tetragonal Pd$_{8}$Cr (I4/mmm), (100) face, 8.2 Å thick film by HSE03 (remark: not the ground state) => calculated E$_{gap}$ 0.00 eV
orthorhombic Nb$_{3}$Ta$_{5}$Ba$_{2}$O$_{12}$ (Fmmm) by optB86b-vdW => calculated E$_{gap}$ 0.00 eV
rhombohedral ZnNiPdBa (R3m) by HSE06 => calculated E$_{gap}$ 0.00 eV
tetragonal AlGaBaTe$_{4}$ (P4/nbm), (100) face, 16.8 Å thick film by HSE12 => calculated E$_{gap}$ 2.30 eV
SnSiGe2 (Imm2), (110) surface, 7.8 Å film, hydrogen-capped by HSE06 => calculated E$_{gap}$ 2.19 eV
tetragonal AuPdTi (I4mm) by PBEsol => calculated E$_{gap}$ 0.00 eV
monoclinic Ru$_{5}$Nb$_{3}$Ti$_{2}$ (C2/m) by HSE06 => calculated E$_{gap}$ 0.00 eV
tetragonal Au$_{5}$Pd$_{4}$ (I4/mmm), (110) face, 12.0 Å thick film by LDA => calculated E$_{gap}$ 0.00 eV
Mo2Ir5Pt (Amm2) by PBEsol+DMFT => calculated E$_{gap}$ 0.00 eV
SrGe2As2 (R-3m), sheet, 2 layers by HSEsol => calculated E$_{gap}$ 0.42 eV
monoclinic Ni$_{4}$PtFe (P2/m) by HSE06 => calculated E$_{gap}$ 0.00 eV
Ag2GeS3 (Imm2), (100) surface, 7.6 Å film by HSE06 => calculated E$_{gap}$ 2.41 eV [measured: bulk Ag2GeS3 (Cmc21): band gap = 1.98 eV (optical absorption edge)]
ZnSrBa$_{2}$, (110)-oriented film, approx. thickness 8 Å, Rb instead of the outermost Ba by optB88-vdW => calculated E$_{gap}$ 0.00 eV
Ni$_{5}$Pd$_{7}$, (100)-oriented film, around 11 Å in thickness by PBEsol => calculated E$_{gap}$ 0.00 eV
Al$_{2}$Y$_{4}$O, (100)-oriented film, approximately 11 Å thick, indexed in the ordered unit cell, with Sc on the outermost Y sites by HSE06 => calculated E$_{gap}$ 0.00 eV
monoclinic Sn$_{2}$NiCu$_{2}$Au (C2/m) by vdW-DF2 => calculated E$_{gap}$ 0.00 eV
Mg2BiN (R-3m) by MS1 => calculated E$_{gap}$ 0.00 eV
Sc2TiO5 (Cmcm) by PBEsol => calculated E$_{gap}$ 3.19 eV
Be2HgZnS4 (beryllium mercury zinc sulfide) (Cm, no. 8), (010) facet, thickness t = 7.3 Å by HSEsol => calculated E$_{gap}$ 3.30 eV
PtNi2Sn4 (R-3m), (10-11) surface, 10.7 Å film by HISS => calculated E$_{gap}$ 0.00 eV
tetragonal Al$_{4}$ScY$_{5}$ (P4/mmm), (110) face, 5.0 Å thick film by HSE12 => calculated E$_{gap}$ 0.00 eV
orthorhombic InAl$_{3}$Au$_{4}$Ti$_{4}$ (Imm2) by HSE06 => calculated E$_{gap}$ 0.00 eV
Ba2AuCu, (11-20) film, about 9 Å thick by PBEsol => calculated E$_{gap}$ 0.00 eV
hexagonal Al$_{3}$IrHf$_{3}$Si$_{2}$ (P$\bar{6}$2m), (10$\bar{1}$0) face, 17.0 Å thick film by r2SCAN+D3(BJ) => calculated E$_{gap}$ 0.00 eV
Hf2ZrC2N (P3m1), (11-20) surface, 6.5 Å film by LDA => calculated E$_{gap}$ 0.00 eV
La2Al2Ge (Cmcm), (100) surface, 4.1 Å film by HSE06 => calculated E$_{gap}$ 0.00 eV
monoclinic AgSbO$_{2}$ (P2$_{1}$/m) by HSE06 => calculated E$_{gap}$ 2.40 eV
orthorhombic Sn$_{4}$RhLa$_{2}$ (Amm2), (110) face, 8.1 Å thick film by HSE06 => calculated E$_{gap}$ 0.00 eV
monoclinic SnGaAl$_{4}$La$_{3}$O$_{14}$ (C2) by PBEsol => calculated E$_{gap}$ 3.96 eV
monoclinic Zr$_{3}$ScY$_{2}$N$_{6}$ (C2/m) by r2SCAN+SOC => calculated E$_{gap}$ 0.00 eV
IrSn4, (100) film, about 13 Å thick, with Ga for the outermost Sn by r2SCAN => calculated E$_{gap}$ 0.00 eV
tetragonal Au$_{3}$Mn (I4/mmm), (100) face, 6.0 Å thick film by r2SCAN => calculated E$_{gap}$ 0.00 eV